Calculated properties

| formula | space group | system | observed | functional | remark | result |
|---|---|---|---|---|---|---|
| YSc₂Pd₃ intermetallic | #123 | -0.8% biaxial strain in the (001) plane | - | r²SCAN | - | volume per atom 18.9 A^3/atom |
| cesium rubidium mercury antimonide Cs₂Rb₂HgSb₂ | #166 | +2% biaxial strain in the (0001) plane | - | PBEsol | - | volume per atom 52.2 A^3/atom |
| silicon diselenide | #72 | +0.75% uniaxial strain along [100] | unstrained SiSe2 (phase not stated): band gap = 2.4 eV | N12 | - | theoretical E_gap 2.06 eV |
| CoNi5Ir | I4mm | - | - | PBEsol | - | enthalpy of formation 0.05 eV atom⁻¹ |
| Co₅Pb intermetallic | #65 | no spin | - | PBEsol | - | density of states within about 0.4 eV of the Fermi energy 2.081 states/eV per atom; energy relative to the ferromagnetically initialized state 135.7 meV per Co atom |
| Ca₂Pd₃Ga intermetallic | #166 | - | - | HSE06 | - | incompressibility 87 GPa |
| yttria | #61 | - | Y2O3 (Ia-3): highest zone-centre phonon = 592 cm⁻¹ (powder, Raman) | PBEsol | without LO-TO splitting | highest phonon wavenumber at q = 0 (without LO–TO splitting) 596 cm-1 |
| WS2 | P-6m2 | at 4.5 GPa | WS2 (P-6m2): optical gap = 2.0 eV (film, 1 layer, photoluminescence) | LDA | - | theoretical E_gap 1.02 eV |
| magnesium cadmium zinc sulfide Mg₂Cd₂ZnS₅ | #1 | P1 order with 60% unlike pairs | - | HSE06 | - | theoretical E_gap 3.12 eV |
| barium molybdenum oxide Ba₃Mo₂O₉ | #166 | - | - | PBEsol | without LO-TO splitting | highest phonon wavenumber at q = 0 (without LO–TO splitting) 824 cm-1 |
| lutetium selenide LuSe₂ | #59 | -1.5% uniaxial strain along [100] | - | PET-OMat-S (machine-learned potential) | - | energy difference ΔE with respect to the unstrained lattice -10.01 meV/atom; uniaxial stress (tension positive) -1.183 GPa |
| MgBa₂Se₂F₂ | #115 | on the lattice of Ba2CdSe2F2 | - | r²SCAN | - | incompressibility 45 GPa |
| GaSeTe | #1 | - | - | HISS | - | theoretical minimum vertical band gap 1.921 eV; harmonic mean of the directional hole effective masses 0.406 m_e |
| platinum silicide Pt₃Si₄ | #12 | - | - | r²SCAN | - | volume per atom 16.0 A^3/atom |
| Ce2STeH2 | P-3m1 | - | - | LDA | - | volume per atom 17.6 A^3/atom |
| Zr₅C₄O | #71 | - | - | AM05 | - | density of states within about 0.2 eV of the Fermi energy 0.212 states/eV per atom |